- Zr4CuSe4S4 in #119, O-for-S substitution, 1 out of 8: GFN1-xTB (tight binding) DOS within ~0.4 eV of EF 1.631 states/eV per atom
- Ta2MoMn in #123, (110) face, 6.6 Å slab: DFT-PBEsol magnetic moment 0.20 μB per atom
- Fr2NaAsBr6 in Fm-3m, P substituting for As, 1 in 4: DFT-r2SCAN energy of substitution 0.91 eV
- Rh3PtAl4 in #123, neutral Pt on the Al site (next to 8 Rh), 32 atoms/cell: DFT-r2SCAN DOS within ~0.4 eV of EF 0.376 states/eV per atom
- Pd4AuSnAs2 in #71: DFT (LDA) DOS within ~0.4 eV of EF 0.468 states/eV per atom
- YZnGa2 in P4/mmm, neutral Zn vacancy, 32-atom cell: r²SCAN+SOC DOS within ~0.4 eV of EF 0.360 states/eV per atom
- BaCa3Zr2Ti2O12 in #160: DFT-r2SCAN hole effective mass (harmonic mean over directions) 1.454 m_0
- Ca5MgSe6 in #189: BLYP (remark: doubtful: it includes the strain energy of another functional's geometry) ΔH_mix relative to MgSe (P63mc) and CaSe (P63mc) 25.72 meV per atom
- KNa2YBrCl5 in #1: SCAN (remark: doubtful) hole effective mass (harmonic mean over directions) 4.041 m_0
- Mg9InSn2 in #123, neutral H interstitial, relative to the pure elements, supercell of 24 atoms: DFT-PBEsol formation energy E_f 0.05 eV
- Sc4ZrRh5 in #123, (110) face, 9.0 Å slab: HSE03 DOS within ~0.2 eV of EF 0.500 states/eV per atom
- V2NiCu in #123: DFT-r2SCAN DOS within ~0.2 eV of EF 0.884 states/eV per atom, mean Fermi velocity ⟨vF⟩ 3.521 10⁵ m/s
- MnFe2Pt2Ni5 in #123: DFT (LDA) DOS within ~0.4 eV of EF 1.905 states/eV per atom, spin polarization near the Fermi level 4.19 %, highest spin magnetic moment among all atomic sites 1.420 μ_B
- Zr2AlSi2 in #71, (100) face, 3.9 Å slab: BEEF-vdW (remark: doubtful: it includes the strain energy of another functional's geometry) surface energy σ 1.83 J/m²
- MoIr2 in #63: DFT (LDA) calculated band-gap energy 0.00 eV
- TaNi7 in #187, neutral missing Ni atom (site 3 of 3), 24-atom supercell, Ta-rich conditions: r²SCAN+SOC (remark: doubtful: it includes the strain energy of another functional's geometry) formation energy E_f 1.51 eV
- scheelite-type yttrium orthovanadate, Ti-for-vanadium substitution, 1 out of 4: B3LYP (remark: doubtful: the run may have ended in a false, metastable or unconverged electronic or spin state) calculated largest energy gap near the Fermi level 3.803 eV, calculated E_LUMO − E_HOMO 0.000 eV, M_tot per cell 0.250 μ_B, highest spin magnetic moment among all atomic sites 0.046 μ_B; vs experiment: undoped YVO4 (zircon, I41/amd): band gap = 3.8 eV (single crystal, optical absorption and reflectance)
- Ca3BPO3 in #194, Ge-for-B substitution, 1 out of 6: DFT-r2SCAN energy of substitution 4.55 eV
- Ta4GaGeC2 in #187, (11-20) face, 7.9 Å slab: SOGGA calculated band-gap energy 0.00 eV
- CsAuSe3 in #15, (010) face, 13.1 Å slab: DFT-HSE06 surface energy σ 0.10 J/m²
- Ba6IrO2 in #12: DFT-r2SCAN DOS within ~0.4 eV of EF 0.657 states/eV per atom
- Ir2NiO6 in P42/mnm, (101) surface, 8.0 Å film: BEEF-vdW magnetic moment 0.08 μB per atom
- Nb2In5 in #127, (100) face, 10.0 Å slab: HSE12s+SOC DOS within ~0.2 eV of EF 0.617 states/eV per atom
- Pd4Cu3Ga2 in #164, (10-10) face, 14.5 Å slab: HISS calculated band-gap energy 0.00 eV